DFT results

δ-MoN (P6<sub>3</sub>mc, no. 186), uniaxially strained by -1.5% along [0001] | PET-OMAD-S (machine-learned potential) | E<sub>strain</sub> 3.307 meV/atom | longitudinal stress in uniaxial tension (+) or compression (−) -7.467 GPa
L10 CoPt (P4/mmm), spins ferromagnetic | r²SCAN | density of states N(E) averaged over approximately E<sub>F</sub> ± 0.4 eV 0.824 states/eV per atom | spin polarization near the Fermi level -67.65 % | largest on-site spin moment 2.204 μ_B [measured: CoPt (P4/mmm): ordered moment = 1.7 μB (for Co, on a powder)]
GeSi<sub>2</sub>O<sub>6</sub> (C2, no. 5), +2% equibiaxial strain in (001), other strain components zero | PET-MAD-S 1.6 (machine-learned potential) | E<sub>strain</sub> 2.862 meV/atom | average in-plane normal stress (+ tensile, − compressive) 1.726 GPa
SrTiO<sub>3</sub> (P4mm, no. 99), biaxially strained by +1.6% in the (001) plane | rigid-ion Morse (force field) | wavenumber of the lowest-lying optical phonon at the Brillouin zone centre (negative if imaginary) 161.5 cm^-1
PtVSi (P6<sub>3</sub>/mmc, no. 194), +1.5% equibiaxial strain in (0001), other strain components zero | PBEsol | density of states N(E) averaged over approximately E<sub>F</sub> ± 0.2 eV 1.003 states/eV per atom | spin polarization near the Fermi level 11.25 % | largest on-site spin moment 0.424 μ_B | E<sub>strain</sub> 10.41 meV/atom | average in-plane normal stress (+ tensile, − compressive) 8.100 GPa
Ge<sub>3</sub>SnS<sub>2</sub>Te<sub>2</sub> (P4/mmm, no. 123), 1 GPa | PBEsol | cell volume per atom 23.8 Å³/atom
elpasolite Cs<sub>2</sub>NaInCl<sub>6</sub>, biaxially strained by +1.6% in the (001) plane | PBEsol (remark: without LO-TO splitting) | highest phonon wavenumber at q = 0 (without LO–TO splitting) 279 cm^-1 [measured: unstrained Cs2NaInCl6 (Fm-3m): highest zone-centre phonon = 292 cm⁻¹ (powder, Raman spectroscopy)]
GaAl<sub>2</sub>Sb<sub>3</sub> (I-4m2, no. 119), uniaxially strained by +0.5% along [001] | PBEsol | average electron effective mass 0.07 m₀
Rb<sub>2</sub>NaFeSi<sub>2</sub> (Ibam, no. 72) | PBE | net magnetization 0.00 Bohr magnetons per atom
W2Mo2S7Se (Pm), -0.8% biaxial strain in the (001) plane | vdW-DF2 (remark: doubtful) | average electron effective mass 0.75 m₀
Sc<sub>5</sub>PtSb<sub>3</sub> (P6<sub>3</sub>/mcm, no. 193) | MACE-MPA-0 (machine-learned potential) (remark: without LO-TO splitting) | highest phonon wavenumber at q = 0 (without LO–TO splitting) 227 cm^-1
Bi2SSeTe, freestanding sheet | PBEsol (remark: doubtful) | ionization potential 5.89 eV
zinc-blende SiC | RPBE | calculated bandgap energy 1.43 eV [measured: band gap = 2.2 eV (3C, bulk)]
Hg<sub>4</sub>S<sub>3</sub>Te (I-42m, no. 121) | r²SCAN | cell volume per atom 28.3 Å³/atom
Na<sub>4</sub>SnO<sub>3</sub> (Cc, no. 9) | PBEsol0 | calculated smallest direct gap 3.483 eV
HfZrTaNb<sub>2</sub>N<sub>5</sub> (Imm2, no. 44), sheared by +2.4% between the [001] and [100] axes | vdW-DF-C09 | calculated bandgap energy 0.00 eV